We ran r2SCAN meta-GGA on Mg3Ni2Al (Fd-3m) and found that its net spin moment is 0.0 Bohr magnetons per atom.
We ran r2SCAN+U on Ge4V2O13 (C2) and found that its calculated direct gap E_g^dir is 2.88 eV.
We ran r2SCAN meta-GGA on In17Mo2TcSbO36 (P1) and found that its E_f is -1.8 eV atom⁻¹.
We ran r2SCAN meta-GGA on La2Si3 (010) (Cmcm) and found that its WF is 2.3 eV.
When Li2Ba2SrCaSi2N6 (Cc) is calculated with r2SCAN meta-GGA, the E_f is -1.1 eV atom⁻¹.
When KPtGa4Ge2 (010) (Pmm2) is calculated with r2SCAN+rVV10, the E_surf is 0.8 J/m2.
We ran r2SCAN meta-GGA on stannous tungstate (P21/c) and found that its calculated direct gap E_g^dir is 2.45 eV. Measurements on SnWO4 (β, P213) find an optical gap of 2.91 eV (powder, microcubes).
When Pr2SeS2 (Pnma) is calculated with HSE06+D3 (remark: 4f levels left out), the calculated direct gap E_g^dir is 1.11 eV and the calculated fundamental gap including spin–orbit effects is 1.04 eV.
When HgZn6O7 (R3) is calculated with HSE06 hybrid DFT, the calculated electronic band gap is 1.6 eV.
We ran r2SCAN meta-GGA on Cu2Ga3Al3TeS9 (P1) and found that its formation energy with respect to competing phases is 30 meV atom⁻¹ and its cohesive energy (E_coh) is 3.99 eV atom⁻¹.
When stannous oxide (Pca21) is calculated with r2SCAN meta-GGA, the average volume per atom is 20 A^3/atom. When SnO (P4/nmm) is measured, the volume is 17.48 Å³/atom (diffraction).
We ran r2SCAN meta-GGA on Ni5Ir2Zn (P4/mmm) and found that its average volume per atom is 12 A^3/atom.